{"formula": "RhNd2Ge3", "sg": "Pmm2, orthorhombic", "xc": "r2SCAN+rVV10", "bulk modulus B0 [GPa]": 94}
{"formula": "Ti2NdLiO6", "sg": "Pmc2_1, orthorhombic", "xc": "HSE06", "cell volume per atom [Å^3/atom]": 11.2}
{"formula": "orthorhombic ZrCaO3", "xc": "a hybrid's calculation of manganese's light (HSE06 ΔSCF on r2SCAN+U's structure, scaled to measurement)", "Mn²⁺ emission energy [eV]": 1.889}
{"formula": "MgCdO2", "sg": "R-3m", "xc": "r2SCAN+rVV10", "crystal density [g/cm^3]": 6.33, "energy relative to the most stable decomposition products [meV atom⁻¹]": 59, "energy of cohesion [eV per atom]": 4.32}
{"formula": "Nb3Te", "sg": "Pm-3n", "case": "(210) surface", "xc": "LDA", "work function φ [eV]": 4.23}
{"formula": "Ca3Ga3N5", "sg": "P-1", "xc": "HSE06", "computed direct gap Eg^dir [eV]": 2.91, "computed fundamental gap including spin–orbit effects [eV]": 2.91}
{"formula": "Ga8Sr8O19", "sg": "Cm, monoclinic", "case": "(11-1)-oriented surface", "xc": "r2SCAN", "surface energy σ [J/m²]": 1.13}
{"formula": "CrPrCaO4", "sg": "Cmc2_1, orthorhombic", "xc": "r2SCAN+rVV10, without spin-orbit coupling, averaged at 300 K, over all directions", "average hole effective mass [m_e]": 3.09}
{"formula": "Ga3Y3Si", "sg": "Imm2, orthorhombic", "xc": "r2SCAN", "bulk modulus B0 [GPa]": 80}
{"formula": "AlS", "sg": "R3m", "case": "interstitial N", "xc": "the study of a defect (r2SCAN+rVV10, against HSE06's band edges)", "mid-gap defect formation energy in the most favourable chemical-potential limit [eV]": 2.99, "ΔEf of the interstitial (EF at mid-gap, μ of the pure element) [eV]": -0.37}
{"formula": "Nb2Te", "sg": "P4/nmm, tetragonal", "case": "(001)-oriented surface", "xc": "the study of adsorption in HSE06 (starting from r2SCAN's structures)", "HSE06 adsorption energy of H [eV]": 0.17, "HSE06 adsorption energy of N [eV]": 1.20, "HSE06 adsorption energy of H relative to that of N [eV]": -1.03}
{"formula": "Pb2GeTeSe2", "sg": "P3m1", "xc": "r2SCAN+rVV10", "crystal density [g/cm^3]": 7.53, "energy relative to the most stable decomposition products [meV atom⁻¹]": 40, "energy of cohesion [eV per atom]": 3.46}
{"formula": "W2Zr", "sg": "Fd-3m, cubic", "case": "(111)-oriented surface", "xc": "PBEsol", "work function φ [eV]": 3.18}
{"formula": "IrNiSi", "sg": "Pnma, orthorhombic", "case": "(001)-oriented surface, NSP calculation", "xc": "r2SCAN", "work function φ [eV]": 4.90}
{"formula": "Sr6CdZr(BO3)6", "sg": "R-3", "xc": "G0W0@r2SCAN", "quasi-particle gap from single-shot GW [eV]": 7.01}
{"formula": "WMn3O6", "sg": "R-3, rhombohedral", "case": "(11-20)-oriented surface", "xc": "r2SCAN+U", "remark": "with the H2O split", "H2O adsorption energy at a metal or metalloid cation site [eV]": -1.74}